r2SCAN meta-GGA predicts that AgSe3 (#229) has a volume of 21.2 Å³/atom. optB88-vdW predicts that a V_{N}[0] center (site 1 of 2) in β-Si3N4 (#176) (supercell size: 42 atoms, chemical potential limit: Si-rich) (remark: doubtful: it includes the strain energy of another functional's geometry) has a formation energy of 3.72 eV. DFT (PBEsol) predicts that the ordered In0.5Ga0.5N(010) surface (#8) (8.4 Å slab) has a surface energy of 1.52 J/m2. DFT-LDA gives a Nb_{i}[0] center in Nb2TaBaO6 (#38) (calculated in a cell of 30 atoms) a largest shift of a host atom of 0.419 Å. DFT-LDA predicts that a Ga_{Ni} center in NiMnF4 (#65) (1 of 4 replaced) (remark: doubtful: it includes the strain energy of another functional's geometry) has a substitution energy of -1.41 eV. RPBE predicts that a neutral Mo-on-W antisite in WMoSeTe3 (P3m1) (24-atom cell, from the pure elements) (remark: doubtful: it includes the strain energy of another functional's geometry) has a formation energy of -0.54 eV. DFT (PBE) predicts that a Ru_{Mo} center in lacunar spinel GaMo4S8 (#216) (1 of 8 replaced) has a lattice constant a of 9.784 Å, a mean distance from the doped site to its 9 nearest neighbours of 2.578 Å and a change in volume per atom of -0.906 %. RPBE predicts that beta-Sn (#141) has a volume of 29.1 Å³/atom. Experiment gives it a volume of 27.06 Å³/atom (298 K, diffraction). RPBE predicts that Pt3SiGe (#63) has a density of states within about 0.4 eV of the Fermi level of 0.382 states/eV per atom. PET-OMat-S (machine-learned potential) predicts that CoMn (#123) has a bulk modulus of 157 GPa. RPBE predicts that a (100)-oriented surface of matlockite (PbFCl) (#129) (10.2 Å slab) has an electron affinity of 2.67 eV. DFT-LDA predicts that the (11-20) surface of CdHg2S3 (P3m1) (6.3 Å film) has an ionization energy of 5.93 eV. PET-MAD-S 1.6 (machine-learned potential) predicts that the ordered Mg0.5Zn0.5Te(11-20) surface (#156) (6.6 Å slab) has a surface energy of 0.34 J/m2. DFT (PBEsol) gives ordered Sc0.6Al0.4N (#71) a mean electron effective mass of 0.32 m_e. DFT (PBE) gives the (010) surface of Pt2S2SeTe (Cm) (7.5 Å film) a work function of 5.07 eV. DFT (PBE) predicts that the (11-20) surface of In2PSb (R3m) (8.9 Å film) has a theoretical band gap of 0.84 eV. HSE06 hybrid DFT predicts that a freestanding sheet of TiZr2HfS8 (#38) (1-layer slab) (remark: doubtful) has an electron affinity of 5.25 eV. DFT (PBE) gives Fe2O3 (#167) a density of states within about 0.2 eV of the Fermi level of 0.785 states/eV per atom, a spin polarisation near the Fermi level of -98.66 % and a largest spin moment on one atom of 0.864 μB. In experiments on it, the ordered moment is 5 μB (α, corundum, for Fe, approximate, neutron diffraction). SevenNet-l3i5 (machine-learned potential) gives SnGeSeTe (#160) a shear modulus (Hill average) of 14.57 GPa, a Young's modulus (Hill average) of 38.19 GPa, an elastic constant C11 of 67.98 GPa, an elastic constant C12 of 23.97 GPa, an elastic constant C13 of 25.20 GPa and an elastic constant C33 of 34.45 GPa. DFT (PBEsol) gives the L11 CuNi(10-10) surface (5.0 Å slab) a mean distance to the nearest neighbour of 2.406 Å, a distance between the film's outermost nuclei of 4.203 Å and a shortest distance between two atoms of 2.357 Å. r²SCAN+D3(BJ) predicts that a sheet of Ge5SiAsP5 (Cm) (2 layers) (remark: doubtful) has an electron affinity of 4.21 eV. DFT (PBEsol) predicts that the L10 ZnNi(110) surface (5.7 Å slab) has a density of states within about 0.2 eV of the Fermi level of 0.428 states/eV per atom. DFT (PBEsol) predicts that the rutile-type IrO2(100) surface (9.0 Å slab) has a density of states within about 0.2 eV of the Fermi level of 0.712 states/eV per atom. DFT (PBEsol) gives the Ag2Sr(110) surface (#74) (10.1 Å slab) a surface energy of 0.87 J/m2.